Computed values

At the DFT (PBEsol) level, Zr4WCr (P4/mmm) shows a density of states within about 0.2 eV of the Fermi level of 1.468 states/eV per atom, a spin polarisation near the Fermi level of -7.83 %, a shear modulus (Hill average) of 27.59 GPa, a Young's modulus (Hill average) of 76.80 GPa, an elastic constant C11 of 187.3 GPa and an elastic constant C12 of 93.35 GPa.
At the DFT (r2SCAN) level, ZrNbMoN3 (P-3m1) shows a lattice constant a of 3.001 Å, a lattice constant c of 16.70 Å, a density of 8.215 g/cm³ and a mean distance to the nearest neighbour of 2.185 Å.
At the DFT (r2SCAN) level, ZrNbV2N4 (Pmm2) shows an electron-phonon coupling constant λ of 0.515 and an electrons' mean free path at 300 K of 3.237 nm.
According to MGGAC, PdPt5Cu2 (I4/mmm) has a theoretical band gap of 0.00 eV.
According to MACE-MPA-0+D3(BJ) (machine-learned potential), BaRhO6I (P312) has a formation energy of -1.44 eV/atom.
At the PET-OMAD-S (machine-learned potential) level, Sc2In2GaN5 (R-3m) shows a lowest optical phonon at the zone centre (negative if imaginary) of 77.42 cm⁻¹, a mean lattice thermal conductivity at 300 K of 6.199 W/(m K), a lattice thermal conductivity across the c axis at 300 K of 6.902 W/(m K), a lattice thermal conductivity along the c axis at 300 K of 4.795 W/(m K) and a mean lattice thermal conductivity at 300 K with a single isotope of each element of 6.215 W/(m K).
According to optB88-vdW, spinel MgV2O4 (Fd-3m) (+1% biaxial strain in the (001) plane) (remark: not the ground state) has a magnetic moment of 0.56 μB/atom.
According to HISS, orthorhombic tridymite (silica) (C2221) (-1% biaxial strain in the (100) plane) has a theoretical smallest direct gap of 8.487 eV. As measured, unstrained SiO2 (P42/mnm) has an optical gap of 8.75 eV (single crystal, 290 K, optical absorption threshold).
At the hybrid DFT (HSE06) level, Hg3ZnTe4 (Pm) shows a theoretical band gap of 0.39 eV.
According to hybrid DFT (HSE06), LiTiTe2 (P-3m1) (on the lattice of LiScTe2) has a lowest optical phonon at the zone centre (negative if imaginary) of 81.47 cm⁻¹.
According to AM05, MgBeZn4Se2Te4 (Cm) has a volume of 25.9 Å³/atom.
At the r²SCAN+rVV10 level, HfRePtSe6 (P3m1) shows a density of states within about 0.2 eV of the Fermi level of 0.212 states/eV per atom, a spin polarisation near the Fermi level of -9.23 % and a largest spin moment on one atom of 2.093 μB.